First-principles data

compound & space group & case & method & remark & result & experiment \\
\hline
Al$_{2}$GaInN$_{4}$ & #12 & under 4 GPa pressure & MACE-MPA-0 (machine-learned potential) & - & cell volume per atom 9.8 A^3/atom & - \\
CsB$_{2}$NbO$_{6}$ & #166 & - & DFT (PBEsol) & - & lowest optical-branch frequency at the BZ center (negative for an imaginary mode) 64.17 cm-1; mean electronic dielectric constant ε$_{∞}$ 3.703; long-wavelength refractive index n$_{∞}$ averaged over polarisation directions 1.924; birefringence Δn (n$_{e}$ − n$_{o}$) -0.323 & - \\
TiAg & Pmma & - & rMS-RPBEl & - & heat of formation -0.03 eV per atom & TiAg (P4/nmm): formation enthalpy = -3.199 kJ/mol (powder, direct synthesis calorimetry) \\
SrHN & I4mm & - & DFT (LDA) & - & calculated band-gap energy 1.78 eV & - \\
NbO-type tungsten mononitride & - & - & DFT (r2SCAN) & - & D(E) averaged from about 0.2 eV below to about 0.2 eV above E$_{F}$ 0.257 states/eV per atom; orientationally averaged unscreened plasma frequency 5.477 eV; direction-averaged ρλ 12.01 10⁻¹⁶ Ω m² & - \\
Fe2CoPt2Ni & P4mm & - & DFT (PBEsol) & - & K$_{0}$ 231 GPa & - \\
BaZn$_{2}$N$_{2}$ & #164 & - & hybrid DFT (HSE06) & - & lowest optical-branch frequency at the BZ center (negative for an imaginary mode) 92.13 cm-1 & - \\
Pt$_{2}$Zn$_{2}$Ge & #164 & - & r2SCAN+SOC & - & cell volume per atom 16.2 A^3/atom & - \\
Rb2SeO2F4 & I4/mmm & - & DFT (PBEsol) & - & low-frequency dielectric constant 5.8 & - \\
Au$_{3}$SF$_{2}$ & #71 & uniaxially strained by +2.4% along [100] & r2SCAN+D3(BJ) & - & lowest optical-branch frequency at the BZ center (negative for an imaginary mode) -97.03 cm-1 & - \\
CsRhTe$_{2}$ & #166 & - & DFT (PBEsol) & without LO-TO splitting & maximum zone-center phonon frequency (no LO-TO splitting) 196 cm-1 & - \\
La$_{6}$Te$_{4}$SO & #12 & at a pressure of 4 GPa & DFT (r2SCAN) & - & largest O–ligand distance in the first coordination shell 2.708 Å; relative volume change -5.272 % & - \\